Formula; Space group; Case; experiment; Theory; Remark; Result
Ba3SrAu8Al4Sn4; I4mm; -; -; MACE-MPA-0 (machine-learned potential); -; formation energy -0.62 eV/atom
PdGeSe4; -; neutral Pd vacancy (V_Pd) in a sheet, 36-atom cell; -; r2SCAN meta-GGA; -; "calculated widest gap near the Fermi level 0.477 eV; calculated gap between filled and empty levels 0.000 eV"
Nb3V2CN4; P3m1; neutral N vacancy (Vac_N) (site 2 of 4), 40-atom cell; -; HSE06 hybrid DFT; -; density of states within about 0.4 eV of the Fermi level 0.237 states/eV per atom
ScIrCoGa; F-43m; -; -; BLYP; doubtful: it includes the strain energy of another functional's geometry; formation energy -0.55 eV/atom
Na2ThF6; P321; O substituting for F (3-fold site), 1 in 18; -; DFT (PBEsol); -; "net spin moment of the cell 1 μB; largest spin moment on one atom 0.865 μB"
(1 0 0)-oriented Ni6SbTe2 surface; I4mm; 7.5 Å film; -; HSE06 hybrid DFT; -; work function 4.67 eV
MgIn2SnO6; R3; -; -; evGW0@r2SCAN; -; "calculated widest gap near the Fermi level 3.433 eV; calculated gap between filled and empty levels 3.433 eV"
Nb2TaAu2; Fmmm; -; -; vdW-DF3-opt1; -; density of states within about 0.4 eV of the Fermi level 0.661 states/eV per atom
Sc3CoAl3Sn2; P-62m; (10-10) surface, 12.0 Å film; -; r2SCAN meta-GGA; -; work function 3.83 eV
BaCaTa2O6; P4/mmm; neutral Ca vacancy (V_Ca), 40-atom cell, from the pure elements; -; r2SCAN meta-GGA; doubtful; formation energy 0.56 eV
Rh3Pt7; C2/m; -; -; HISS; -; density of states within about 0.2 eV of the Fermi level 1.174 states/eV per atom
Ti3Ga2N; P4132; -; -; r2SCAN+SOC; -; formation energy -1.02 eV/atom
(0 0 1)-oriented RhAsS surface; P213; 14.4 Å film; -; MVS; -; ionization potential 5.29 eV
HfTi4S4Se6; P3m1; substitutional Sb impurity at the Ti site (Sb_Ti) (site 2 of 4), 6.25% Sb; -; r2SCAN+D3(BJ)-ATM; -; density of states within about 0.4 eV of the Fermi level 0.279 states/eV per atom
Y2ZrSb3; I4/mmm; -; -; DFT (PBEsol); -; "elastic constant C33 196.5 GPa; elastic constant C44 24.50 GPa; Poisson's ratio (Hill average) 0.269; longitudinal speed of sound in a polycrystal 4.491 km/s; transverse speed of sound in a polycrystal 2.525 km/s; elastic Debye temperature 279.3 K"
MnFe6Al5; -; (010) slab, about 12 Å thick ({110} on the underlying cubic axes), with Sn for the outermost Al; -; DFT (PBEsol); -; magnetic moment 0.54 μB/atom
Zr7TaC4; P3m1; -; -; PET-MAD-S 1.6 (machine-learned potential); -; formation energy -0.72 eV/atom
BiSb2As5Te6; Pm; -; -; revTPSS; doubtful: it includes the strain energy of another functional's geometry; energy of mixing from Bi3As5Te6 and Sb3As5Te6 in the Pm structure 5.300 meV/atom
Pb3CdSSe3; Cm; -; -; HSE06 hybrid DFT; -; volume 27.1 Å³/atom
Ag2PbSnCl6; R3; -; -; MACE-MPA-0 (machine-learned potential); -; "elastic constant C44 4.55 GPa; Poisson's ratio (Hill average) 0.419"
Cr5S8; C2/m; neutral Cr vacancy (site 3 of 3), 26-atom cell; -; vdW-DF-C09; not the ground state; "density of states within about 0.4 eV of the Fermi level 0.518 states/eV per atom; spin polarisation near the Fermi level 37.55 %; net spin moment of the cell 18.67 μB; largest spin moment on one atom 2.398 μB"
Np2SO; P4/mmm; -; -; MS-PBEl; -; "density of states within about 0.4 eV of the Fermi level 2.124 states/eV per atom; spin polarisation near the Fermi level 71.36 %; largest spin moment on one atom 3.611 μB"
Cs2MgCl4; I4/mmm; -; Cs2MgCl4 (Pnma): volume = 34.72 Å³/atom (diffraction); DFT (PBEsol); -; volume 30.4 Å³/atom
Co8Mn3AlGa4; Pm-3m; -; -; r2SCAN meta-GGA; -; formation energy -0.27 eV/atom